Simulation summary

Calculations on Ru7Ag (Fmm2) with PET-OMat-S (machine-learned potential) yield a shear modulus (Hill average) of 134.2 GPa, a Young's modulus (Hill average) of 343.5 GPa, a Poisson's ratio (Hill average) of 0.279, a longitudinal speed of sound in a polycrystal of 6.064 km/s, a transverse speed of sound in a polycrystal of 3.355 km/s and an elastic Debye temperature of 459.6 K. Calculations on ordered Cs1.5K1.5Bi (P3m1) with PET-OMAD-S (machine-learned potential) yield a bulk modulus of 10 GPa. Calculations on LaYSbBi (R3m) with PBEsol yield a bulk modulus of 59 GPa. With HSE06, we obtain for Zr2Ir2SnAl (P-6m2) (in the Zr2Ir2GaAl lattice) a calculated band gap of 0.00 eV. With r2SCAN, we obtain for CuGaCl4 (I-4) an electron effective mass of 0.52 electron masses. Calculations on CrSn3 (I4/mmm) with PET-OMat-S (machine-learned potential) yield a formation energy of 0.28 eV per atom. With v2-sregTM, we obtain for Y2RuPt3Si4 (P-4m2) a density of states within about 0.2 eV of the Fermi level of 0.317 states/eV per atom. Calculations on Zr3Nb5Si8 (Pm) with r2SCAN yield a density of 6.192 g/cm³, a mean distance to the nearest neighbour of 2.534 Å, a lattice constant a of 6.695 Å, a lattice constant b of 3.752 Å, a lattice constant c of 10.28 Å and a β of the conventional cell of 90.38 °. Calculations on LiLa2FeO6 (R-3) (uniaxially strained by +1.5% along [0001]) with HSE06 (remark: not the ground state) yield a lattice constant a of 5.426 Å, a lattice constant c of 13.25 Å, a density of 6.439 g/cm³, a mean distance to the nearest neighbour of 1.975 Å, a shortest distance from O to its first shell of neighbours of 1.833 Å and a longest distance from O to its first shell of neighbours of 2.039 Å. Calculations on Pb3S2Se (P63/mmc) with PBEsol yield a hole mass (harmonic mean over directions) of 0.242 m_e. With r2SCAN+D3(BJ), we obtain for BaAs2Cl8 (C2/m) an electron effective mass of 1.05 electron masses. With PBEsol, we obtain for MnInAl2 (I4/mmm) an orbital moment of the most magnetic element of 0.033 μB. With PET-OMat-S (machine-learned potential), we obtain for HfNiGa (P-62m) ((0001) biaxial strain, ε = -3%) an energy relative to the unstrained cell of 8.315 meV/atom and a mean in-plane stress, positive in tension of -2.651 GPa. With r2SCAN, we obtain for RuCoNiCu2Al5 (Amm2) a calculated band gap of 0.00 eV. With PET-OMat-S (machine-learned potential), we obtain for Cu2ZnSnS4 (I-4) ((110) biaxial strain, ε = +0.8%) an energy relative to the unstrained cell of 1.022 meV/atom and a mean in-plane stress, positive in tension of 0.988 GPa. Calculations on CuCd2ScTe4 (Ama2) with HSE06 yield a calculated band gap of 1.78 eV. With SOGGA, we obtain for TiRh6Au2 (Immm) a density of states within about 0.2 eV of the Fermi level of 1.115 states/eV per atom. With PBEsol, we obtain for CuV2O6 (P-1) (uniaxially strained by -1% along [001]) a magnetic moment of 0.11 μB per atom. With r2SCAN+rVV10, we obtain for MoSe2 (C2/m) (external pressure of 1 GPa) a lattice constant a of 13.64 Å, a lattice constant b of 3.291 Å, a lattice constant c of 5.925 Å, a density of 6.856 g/cm³, a mean distance to the nearest neighbour of 2.532 Å and a shortest distance from Se to its first shell of neighbours of 2.498 Å. In the lab, MoSe2 (2H, P63/mmc) at ambient pressure shows a density of 6.9 g/cm³. With r2SCAN+rVV10, we obtain for NiFe (Pm-3m) a magnetic moment of 1.91 μB per atom. Measurements on NiFe (alloy, Fm-3m) find a saturation moment per atom of 1.64 μB (magnetic induction). With r2SCAN-L, we obtain for Cr4ZrSe8 (P-3m1) (ferromagnetically ordered) a magnetic moment of 0.87 μB per atom. With HSE06, we obtain for VAu2 (Immm) (remark: not the ground state; doubtful: it relaxed to a cell whose proportions differ from the given one's by over 8%) a calculated band gap of 0.00 eV. With rVV10, we obtain for GeH3BCl5NSi (P21/m) (external pressure of 2 GPa) a volume of 17.4 Å³ per atom. Calculations on BaSeCl (C2/m) with HSE06 yield an electron effective mass of 0.98 electron masses. With HSE06, we obtain for K2CAs2 (C2/m) an electron effective mass of 1.10 electron masses. Calculations on C10F4N4S4 (P21/c) with r2SCAN (remark: doubtful) yield a hole mass (harmonic mean over directions) of 2.148 m_e. Calculations on NbAu4 (R-3m) with r2SCAN yield a density of states within about 0.2 eV of the Fermi level of 0.463 states/eV per atom. Calculations on TiMnFePt (F-43m) ((001) biaxial strain, ε = +2.25%) with MACE-MPA-0 (machine-learned potential) yield an energy relative to the unstrained cell of 4.846 meV/atom and a mean in-plane stress, positive in tension of 2.626 GPa. Calculations on Sr2N2S (C2/c) with PET-OMat-S (machine-learned potential) yield a volume of 21.0 Å³ per atom. Calculations on Ni5Al4Ge (P4/mmm) with HSE06 yield a calculated band gap of 0.00 eV. Calculations on AlB2-type CrB2 ((0001) biaxial strain, ε = -1.5%) with PBEsol yield an orbital moment of the most magnetic element of -0.008 μB and an energy relative to the unstrained cell of 4.547 meV/atom. With PBEsol, we obtain for Nb2O5 (C2/m) (shear strain of +2.25% between the [100] and [010] directions) an electron effective mass of 0.71 electron masses. In the lab, unstrained Nb2O5 (phase not stated) shows an electron mass of 3 m_e (density-of-states).